{"formula": "ordered Sn0.5Si0.5C", "sg": "Pmm2", "xc": "rev-vdW-DF2", "cell volume per atom [Å³/atom]": 15}
{"formula": "rock-salt BaO", "sg": "Fm-3m", "xc": "PET-OMAD-S (machine-learned potential)", "cell volume per atom [Å³/atom]": 21}
{"formula": "Ag2CdGeSeTe3", "sg": "Ama2", "xc": "PET-OMat-S (machine-learned potential)", "cell volume per atom [Å³/atom]": 32}
{"formula": "CdSnSeTe", "sg": "P3m1", "xc": "rVV10", "cell volume per atom [Å³/atom]": 34}
{"formula": "Ca3MgGe6", "sg": "Pm", "xc": "r²SCAN", "cell volume per atom [Å³/atom]": 27}
{"formula": "PtZnPb2O6", "sg": "R3", "case": "R3 ordering, 68% unlike pairs", "xc": "MACE-MPA-0 (machine-learned potential)", "cell volume per atom [Å³/atom]": 14}
{"formula": "TiPt2S2Se4", "sg": "P-3m1", "case": "under biaxial strain of -1% in the (0001) plane", "xc": "r2SCAN+D3(BJ)", "cell volume per atom [Å³/atom]": 21}
{"formula": "C6Al2Cl10N2S4", "sg": "P-1", "case": "under an applied pressure of 2 GPa", "xc": "HSE06+D3(BJ)", "cell volume per atom [Å³/atom]": 19, "experiment": "C6Al2Cl10N2S4 (P-1) at ambient pressure: volume = 22.63 Å³/atom (293 K, diffraction)"}
{"formula": "NaCuNiSe2", "sg": "Cm", "xc": "PBEsol", "cell volume per atom [Å³/atom]": 18}
{"formula": "Sr2RuAlO6", "sg": "Fm-3m", "case": "+1% biaxial strain in the (001) plane", "xc": "MACE-MPA-0 (machine-learned potential)", "remark": "not the ground state", "cell volume per atom [Å³/atom]": 12}
{"formula": "SnTiSe4", "sg": "P-42c", "xc": "PET-OMat-S (machine-learned potential)", "cell volume per atom [Å³/atom]": 31}
{"formula": "Pt4GeTe5", "sg": "R-3m", "xc": "PBEsol", "cell volume per atom [Å³/atom]": 22}
{"formula": "GdMnRuGe2", "sg": "I-4m2", "case": "under biaxial strain of +2% in the (001) plane", "xc": "PBEsol", "cell volume per atom [Å³/atom]": 17}
{"formula": "Ge4SSe2Te", "sg": "P2/m", "case": "at 1.5 GPa", "xc": "LDA", "cell volume per atom [Å³/atom]": 21}
{"formula": "Ru2NiCuAl2", "sg": "P4mm", "xc": "PBEsol", "cell volume per atom [Å³/atom]": 12}
{"formula": "Cd5ZnSe5Te", "sg": "P3", "xc": "r²SCAN", "cell volume per atom [Å³/atom]": 29}